At the PBEsol level, WSiC$_2$(11-20) (P3m1, no. 156) (9.3 Å thick) shows a surface energy of 2.27 J m-2.

According to PBE, L12-ordered Pt$_3$Ni(1 1 1) (6.7 Å thick) (remark: not the ground state) has a vacuum work function of 5.53 eV.

Experimentally, LiI (Fm-3m) has a formation enthalpy of -271.1 kJ/mol (NaCl type, 298 K). At the LAK level, LiI (Fm-3m) (remark: doubtful: it includes the strain energy of another functional's geometry) shows an E$_{form}$ of -1.45 eV/atom.

According to PBE, the (100) surface of TaNbAsP (Imm2) (5.0 Å film) (remark: doubtful: it includes the strain energy of another functional's geometry) has a surface energy of 2.41 J m-2.

According to rev-vdW-DF2, iodine incorporated on the tellurium sublattice (site 1 of 3) in WMoSeTe$_3$ (P3m1, no. 156) (site fraction 1/12) has a cell length a of 3.469 angstrom, a lattice parameter c of 13.85 angstrom, an average bond length at the dopant site (3 nearest neighbors) of 2.765 angstrom and a relative change in mean atomic volume of -0.200 %.

At the PBEsol level, hexagonal close-packed nickel(0001) (12.3 Å thick) shows a density of states within about 0.2 eV of the Fermi energy of 2.072 states/eV per atom, a spin polarization around the Fermi energy of -83.11 % and a maximum site-projected spin moment of 0.712 Bohr magnetons.

At the optB88-vdW level, scheelite-type barium tungstate(0 0 1) (6.5 Å thick) shows a CBM depth below vacuum of 2.17 eV.

In the lab, BaO (Fm-3m) shows a = 5.523 Å (face-centred cubic). At the r2SCAN level, rock-salt barium oxide shows a cell length a of 5.542 angstrom.

At the PET-OMAD-S (machine-learned potential) level, SnGeSi4 (Imm2) shows a mean atomic volume of 22.5 Å³/atom.

At the PBEsol level, FeCu$_4$Al$_5$ (P4/mmm, no. 123) shows a mean atomic volume of 12.5 Å³/atom.

According to LDA, the neutral lanthanum vacancy (site 2 of 2) in La$_2$TiBiO$_6$ (R3, no. 146) (supercell of 30 atoms) has a calculated largest energy gap near the Fermi level of 2.114 eV and a calculated E$_{gap}$ (HOMO-LUMO) of 2.114 eV.

According to RPBE, boron incorporated on the carbon sublattice (site 1 of 2) in Zr$_5$Al$_2$C$_3$ (C2/m, no. 12) (site fraction 1/9) (remark: doubtful: it includes the strain energy of another functional's geometry) has a substitution energy E$_{sub}$ of 1.20 eV.

According to PBEsol, a film, in (110) orientation, of iron monoaluminide (approx. thickness 8 Å, Ti instead of the outermost Al) has a vacuum work function of 4.92 eV.

As measured, MnF2 (P42/mnm) has an ordered moment of 5.04 μB (rutile, single crystal, for Mn, high-energy nonresonant magnetic x-ray diffraction). At the r2SCAN+rVV10 level, rutile manganese(II) fluoride shows a maximum site-projected spin moment of 4.213 Bohr magnetons.

At the PBE level, a neutral nitrogen antisite on the carbon site (site 2 of 3) in HfTi$_5$C$_3$N$_3$ (Pm, no. 6) (supercell of 24 atoms) shows a density of states within about 0.4 eV of the Fermi energy of 0.340 states/eV per atom.

At the HSE06 level, a free-standing 2D crystal of Sb$_2$Se$_2$Te shows an ionization potential of 5.88 eV.

Experimentally, bulk FeSi (cubic FeSi (B20), P213) has a smallest direct gap of 0.07 eV (single crystal, 7 K, spectroscopic ellipsometry). At the HSE06 level, a (0 0 1)-oriented surface of naquite (iron monosilicide) (4.4 Å thick) (remark: doubtful) shows a calculated minimum direct band gap of 0.839 eV.

According to PBE, CdMnTe$_2$(1 0 0) (Pmn2$_1$, no. 31) (4.6 Å thick) (remark: not the ground state) has a CBM depth below vacuum of 3.97 eV.

According to PBEsol, RuAl$_2$B$_6$ (R-3m, no. 166) has a density of states within about 0.4 eV of the Fermi energy of 0.405 states/eV per atom.

At the RPBE level, InCu$_3$O$_2$(0001) (R-3m, no. 166) (13.1 Å thick) shows a calculated minimum direct band gap of 0.454 eV.

At the PBE+D3(BJ) level, ZrTi2SnS8 (Pm) shows a cell length a of 8.233 angstrom, a b-axis lattice constant of 3.516 angstrom, a lattice parameter c of 8.433 angstrom, a calculated density of 3.835 g/cm³, a mean NN distance of 2.451 angstrom and a lattice angle β of the conventional cell of 94.52 °.

When TiO2 (rutile, P42/mnm) is measured, the electron affinity is 4 eV. According to r2SCAN, rutile titanium dioxide(1 0 0) (P4$_2$/mnm, no. 136) (11.5 Å thick) has a CBM depth below vacuum of 5.55 eV.

At the PBE level, a film, in (001) orientation, of lutetium nitride (ca. 10 Å thick) shows an ionization potential of 3.29 eV.

According to HSE06+D3(BJ), a neutral Na vacancy (site 3 of 3) in Na3BiO4 (P2/c) (32-atom cell) has a calculated E$_{gap}$ (HOMO-LUMO) of 1.964 eV, a total spin moment m$_s$ of the cell of 1 Bohr magnetons and a maximum site-projected spin moment of 0.445 Bohr magnetons.

According to PBEsol, the neutral hafnium vacancy in HfSiC$_2$ (P6$_3$mc, no. 186) (pure-element reservoirs, 32-atom supercell) has an E$_{form}$ of 7.67 eV.

According to PBEsol, L10 NiPt (P4/mmm) has a mean atomic volume of 12.8 Å³/atom.

According to LDA, Mo$_4$S$_2$SeTe$_5$ (Pm, no. 6) has a calculated largest energy gap near the Fermi level of 0.510 eV and a calculated E$_{gap}$ (HOMO-LUMO) of 0.510 eV.

At the PBEsol level, MgPb(0 0 1) (Pmma, no. 51) (5.3 Å thick) shows a vacuum work function of 4.05 eV.

According to PBE, Co$_2$ZnSn(1 1 0) (P4/mmm, no. 123) (8.6 Å thick) has a density of states within about 0.2 eV of the Fermi energy of 0.824 states/eV per atom, a spin polarization around the Fermi energy of -19.29 % and a maximum site-projected spin moment of 0.209 Bohr magnetons.

At the PBEsol level, VNbN$_2$(11-20) (P3m1, no. 156) (4.7 Å thick) shows a vacuum work function of 3.67 eV.

At the HSE06 level, the (11-20) surface of GaAl2P3 (P3m1) (7.7 Å film) shows a CBM depth below vacuum of 4.10 eV.

At the PBEsol level, Cd$_5$HgS$_5$Se (P31m, no. 157) shows an incompressibility of 59 GPa.